Calculations on Ti6MgC3O6 [P-31m, no. 162] with r2SCAN yield a volume per atom of 10.8 Å³/atom.

With r2SCAN, we obtain for Al7ScP8 [P3m1, no. 156] a volume per atom of 21.2 Å³/atom.

Calculations on YMgSiO4F [C2/c] with r2SCAN yield a volume per atom of 11.2 Å³/atom.

Calculations on Ga2Ca3As2Te2 [R-3m, no. 166] with r2SCAN+rVV10 yield a volume per atom of 26.5 Å³/atom.

Calculations on In2Cu2Tl3LiNa2S10 [C2, no. 5] with r2SCAN yield a volume per atom of 24.2 Å³/atom.

Calculations on zinc metasilicate [Cmme, no. 67] with HSE06 yield a volume per atom of 14.0 Å³/atom. When ZnSiO3 (C2/c) is measured, the volume is 11.05 Å³/atom (diffraction).

With r2SCAN, we obtain for magnesium aluminum oxide [I41/amd, no. 141] a volume per atom of 9.3 Å³/atom. When MgAl2O4 (Fd-3m) is measured, the volume is 9.42 Å³/atom (diffraction).

Calculations on In2PtBa [Cmcm, no. 63] with r2SCAN yield a volume per atom of 27.1 Å³/atom.